DFT results

[r2SCAN, harmonic] SrS2 (I4/mcm), element: Sr: frequency of the lowest-lying optic mode at the Brillouin-zone centre calculated with r2SCAN (negative when imaginary) = 87 cm^-1, r2SCAN maximum zone-center phonon frequency without the nonanalytic correction = 485 cm^-1, lowest phonon frequency at cell-doubling wave vectors from r2SCAN (negative values denote imaginary modes) = 64 cm^-1, wavenumber of the largest imaginary mode at the r²SCAN level (written as negative, 0 if absent) = 0 cm^-1, maximum phonon frequency (r2SCAN) = 485 cm^-1, r²SCAN mean phonon frequency = 188 cm^-1 [observed: SrS2 (C2/c): highest zone-centre phonon 474 cm⁻¹ (nanostructure, Raman)]
[r2SCAN, harmonic] hexagonal LiSrSb (P6₃/mmc), element: Sr: frequency of the lowest-lying optic mode at the Brillouin-zone centre calculated with r2SCAN (negative when imaginary) = 80 cm^-1, r2SCAN maximum zone-center phonon frequency without the nonanalytic correction = 365 cm^-1, lowest phonon frequency at cell-doubling wave vectors from r2SCAN (negative values denote imaginary modes) = 15 cm^-1, wavenumber of the largest imaginary mode at the r²SCAN level (written as negative, 0 if absent) = 0 cm^-1, maximum phonon frequency (r2SCAN) = 383 cm^-1, r²SCAN mean phonon frequency = 165 cm^-1